Relaxed structures from a DFT study of Pd on Zn's site in ZnSe (F-43m)

They can include metastable forms and reference structures, such as a clean host or a free molecule. Learned potentials proposed many of the starting structures, and made any amorphous part.

A periodic cell (PdSe27Zn26, charge +1, net moment 3 μB), relaxed in DD-RSH-CAM with forces of up to 0.11 eV/Å left:
54
Lattice="-8.4998 0 8.4998 0 8.4998 8.4998 -8.4998 8.4998 0" pbc="T T T"
Zn -2.849 2.853 0.025
Zn -5.639 5.651 0.03
Zn -2.839 5.646 2.84
Zn -2.848 0.068 2.85
Zn -0.025 2.854 2.853
Zn -8.462 5.652 2.854
Zn -5.635 8.47 2.858
Se -4.243 4.216 4.25
Se -7.072 7.077 4.253
Se -9.892 9.909 4.263
Zn -5.644 0.067 5.642
Zn -8.469 2.854 5.641
Zn -0.032 5.652 5.639
Zn -2.852 8.471 5.639
Zn -5.652 5.647 5.654
Zn -11.323 5.69 5.668
Zn -8.486 8.489 5.681
Zn -11.319 11.329 5.673
Zn -5.671 11.334 5.671
Se -7.07 4.249 7.072
Se -9.903 7.073 7.09
Se -4.251 7.077 7.074
Se -12.73 9.909 7.097
Se -7.076 9.915 7.081
Se -9.901 12.75 7.09
Zn -5.64 2.854 8.465
Zn -8.495 5.659 8.497
Zn -2.851 5.653 8.459
Zn -11.315 8.489 8.506
Zn -5.675 8.491 8.489
Zn -8.494 11.322 8.498
Pd -8.492 16.971 8.499
Se -9.919 4.249 9.922
Se -12.74 7.075 9.92
Se -7.086 7.075 9.904
Se -15.581 9.917 9.908
Se -9.913 9.914 9.914
Se -4.26 9.913 9.899
Se -12.751 12.75 9.92
Se -7.087 12.752 9.906
Se -9.939 15.572 9.938
Zn -5.669 5.69 11.322
Zn -8.504 8.491 11.314
Zn -11.321 11.335 11.32
Zn -5.67 11.333 11.323
Se -9.917 7.077 12.74
Se -12.743 9.936 12.748
Se -7.095 9.912 12.731
Se -15.57 12.749 12.741
Se -12.745 15.599 12.746
Se -9.922 12.748 12.754
Se -9.9 9.91 15.593
Se -12.737 12.748 15.571
Se -15.553 15.571 15.554
